| Compound | Space group | System | Method | Remark | Result | measured |
|---|---|---|---|---|---|---|
| In2TeSe | P3m1 | - | rev-vdW-DF2 | - | arithmetic mean of the Voigt and Reuss shear moduli 13.07 GPa; E_Hill 33.14 GPa; single-crystal elastic constant C11 54.26 GPa; single-crystal elastic constant C12 18.33 GPa; single-crystal elastic constant C13 12.55 GPa; single-crystal elastic constant C33 29.83 GPa | - |
| Cu3Au-type MnPt3 | - | - | DFT (PBEsol) | - | cell volume per atom 14.5 Å^3/atom | volume 14.83 Å³/atom (diffraction) |
| InGaZnO4 (indium gallium zinc oxide) | R3m, rhombohedral | - | DFT (r2SCAN) | - | hole effective mass (harmonic mean over directions) 1.165 m0 | - |
| Ca4CCl4 | I4/mmm, tetragonal | - | DFT (PBEsol) | doubtful | hole effective mass (harmonic mean over directions) 0.416 m0 | - |
| W6PtCu | Pm-3 | - | DFT (PBEsol) | - | density of states within about 0.2 eV of the Fermi energy 0.877 states/eV per atom | - |
| Ta2O5 (tantalum oxide) | Cmmm, orthorhombic | -1.5% uniaxial strain along [100] | DFT (PBE) | doubtful | CBM effective mass 0.42 m0 | - |
| intermetallic PrNi6Zn6 | Immm, orthorhombic | - | DFT (PBE) | - | cell volume per atom 13.9 Å^3/atom | - |
| WMoGe2Si2 | Amm2, orthorhombic | -0.5% biaxial strain in the (001) plane | DFT (PBE) | - | density of states within about 0.2 eV of the Fermi energy 0.157 states/eV per atom; E_strain 1.050 meV/atom; ⟨σ_∥⟩ (tension positive) -2.199 GPa | - |
| Ta5HfC6 (tantalum hafnium carbide) | P-3m1, trigonal | - | DFT (PBE) | - | density of states within about 0.4 eV of the Fermi energy 0.300 states/eV per atom | - |
| intermetallic Fe2Co3Ga | P4/mmm, tetragonal | -3% biaxial strain in the (100) plane | DFT (PBEsol) | - | density of states within about 0.2 eV of the Fermi energy 0.590 states/eV per atom; spin polarisation of the electronic states near the Fermi level -37.72 %; maximum local spin moment 2.688 μ_B; ⟨σ_∥⟩ (tension positive) -6.741 GPa | - |
| Ge2SiN4 | P21/m, monoclinic | +3% uniaxial strain along [001], other dimensions held | PET-MAD-S 1.6 (machine-learned potential) | - | E_strain 10.84 meV/atom; applied uniaxial stress (σ > 0 for tension) 9.867 GPa | - |
| Sr2HgB2O6 | R-3m, rhombohedral | - | MACE-MPA-0 (machine-learned potential) | - | B_0 89 GPa | - |
| alpha-quartz GeO2 | - | - | rigid-ion Morse (force field) | - | cell volume per atom 16.6 Å^3/atom | volume 13.53 Å³/atom (diffraction) |
| intermetallic CoCu | Cm, monoclinic | - | DFT (PBE) | - | net magnetization 0.80 μB per atom | - |
| WMoSe4 | - | sheet, +0.75% uniaxial strain in its plane, at right angles to a shortest lattice vector | MACE-MPA-0 (machine-learned potential) | without LO-TO splitting | highest-frequency Γ mode without LO–TO splitting 315 cm⁻¹ | - |
| Ge3Si | P63mc, hexagonal | - | GFN1-xTB (tight binding) | - | lowest zone-center optical phonon frequency (negative if imaginary) 43.50 cm⁻¹ | - |
| intermetallic NiFe | Pm-3m, cubic | - | optB88-vdW | - | density of states within about 0.2 eV of the Fermi energy 1.577 states/eV per atom; spin polarisation of the electronic states near the Fermi level -82.17 %; maximum local spin moment 2.734 μ_B | Fe0.5Ni0.5 (alloy, Fm-3m): ordered moment 2.54 μB (single crystal, for Fe, 300 K, disordered, neutron scattering) |
| InSbSeTe2 | R3m | - | PBE+D3(BJ) | without LO-TO splitting | highest-frequency Γ mode without LO–TO splitting 177 cm⁻¹ | - |
| Ti2VS2Se4 | P3m1, trigonal | +1.5% uniaxial strain along [1-100], other dimensions held | DFT-LDA | - | net magnetization 0.10 μB per atom | - |
| Al3PAs2 | I-4m2, tetragonal | +1.2% uniaxial strain along [001] | GFN1-xTB (tight binding) | - | E_strain 0.542 meV/atom; applied uniaxial stress (σ > 0 for tension) 0.685 GPa | - |
| CrNbSe4 (chromium niobium selenide) | - | atomically thin sheet | PW91 | - | calculated band-gap energy 0.00 eV | - |
| GaAl3As4 (gallium aluminum arsenide) | P-4m2, tetragonal | - | DFT-LDA | - | lowest zone-center optical phonon frequency (negative if imaginary) 69.55 cm⁻¹ | - |
| cubic Mg2Ge | - | - | hybrid DFT (HSE06) | - | calculated band-gap energy 0.53 eV | band gap 0.54 eV (antifluorite, 298 K, indirect) |
| PdCo2Si3 (palladium cobalt silicide) | P4mm, tetragonal | - | SevenNet-l3i5 (machine-learned potential) | doubtful: it relaxed to a cell whose proportions differ from the given one's by over 8% | cell volume per atom 12.1 Å^3/atom | - |
| β-Si3N4 | - | +0.8% uniaxial strain along [0001] | DFT (PBE) | - | a 7.650 Å; unit cell dimension c 2.949 Å; density 3.118 g cm⁻³; nearest-neighbor distance averaged over all atoms 1.744 Å; min. N–1NN distance 1.742 Å; distance from nitrogen to the furthest atom in its first coordination sphere 1.754 Å | unstrained Si3N4 (β, P63/m): a = 7.607, c = 2.911 Å, density 3.19 g/cm³ (x-ray diffraction) |
| CuAgTa2O6 (copper silver tantalum oxide) | R32, rhombohedral | - | PBE+U | doubtful | hole effective mass (harmonic mean over directions) 2.747 m0 | - |
| zinc-blende MnTe | - | at 3 GPa | DFT (PBE) | - | cell volume per atom 30.3 Å^3/atom | MnTe (P63/mmc) at ambient pressure: volume 26.62 Å³/atom (diffraction) |
| Cu2H2OS | Pm, monoclinic | +1.6% biaxial strain in the (001) plane | DFT (PBE) | - | E_strain 0.842 meV/atom; ⟨σ_∥⟩ (tension positive) 0.775 GPa | - |
| PbSi4Ge5 | R3m, rhombohedral | - | DFT-LDA | - | density of states within about 0.2 eV of the Fermi energy 0.120 states/eV per atom | - |
| Mg3Al2S6 (magnesium aluminum sulfide) | R3, rhombohedral | - | DFT (PBEsol) | - | enthalpy of formation -1.24 eV per atom | - |
| intermetallic YNi4Al8 | I4/mmm, tetragonal | - | DFT (PBEsol) | doubtful: it includes the strain energy of another functional's geometry | enthalpy of formation -0.61 eV per atom | - |
| NbWS2Se2 | P-6m2 | +3% uniaxial strain along [11-20] | optB88-vdW | - | density of states within about 0.2 eV of the Fermi energy 0.464 states/eV per atom | - |